Calculated properties

We ran DFT (PBEsol) on the (010) surface of WMo (space group #74) (4.4 Å film) and found that its work function is 4.57 eV.
We ran HSE06@PBE on the (11-20) surface of GaAlO3 (space group #161) (4.9 Å film) and found that its calculated smallest direct gap is 3.519 eV. In experiments on GaAlO3 (alloy, R-3c), the band gap is 6.45 eV (film, XPS energy-loss onset).
When the (10-10) surface of Zr2NbN3 (space group P-3m1) (11.0 Å film) is calculated with DFT (PBEsol), the work function is 3.81 eV.
When YNbO4 (space group P21) is calculated with DFT (PBEsol), the hole mass (harmonic mean over directions) is 1.723 m_e.
We ran DFT (r2SCAN) on ScAgP2S6 (space group #163) (remark: doubtful: it includes the strain energy of another functional's geometry) and found that its formation energy is -0.80 eV per atom.
When the (110) surface of B2 potassium chloride (space group #221) (16.3 Å film) is calculated with HSE06@PBE, the calculated band gap is 5.48 eV. In experiments on bulk KCl (Fm-3m), the band gap is 8.69 eV (ambient conditions).
When the (11-20) surface of Pb2STe (space group #166) (8.7 Å film) is calculated with DFT (PBEsol), the ionization energy is 4.71 eV.
We ran RPBE on the Ir_Mo[0] defect (next to 4 Cu and 8 Mo) in Mo6IrCu (space group #123) (32-atom cell) and found that its density of states within about 0.4 eV of the Fermi level is 0.843 states/eV per atom.
We ran rev-vdW-DF2 on the (001) surface of rock-salt HfN (space group Fm-3m) (13.6 Å film) and found that its work function is 2.71 eV. As measured, HfN (Fm-3m) has a work function of 3.7 eV.
When TaNiSi (space group #216) is calculated with DFT (PBE), the calculated band gap is 0.00 eV.
We ran DFT (PBEsol) on the Ga_i[0] defect in GaBBi2 (space group #156) (36-atom cell, from the pure elements) (remark: doubtful: it includes the strain energy of another functional's geometry) and found that its formation energy is 0.99 eV.
When the (100) surface of Ag2AlGaAs2I2 (space group #5) (12.3 Å film) is calculated with HSE06@PBE, the calculated smallest direct gap is 1.653 eV.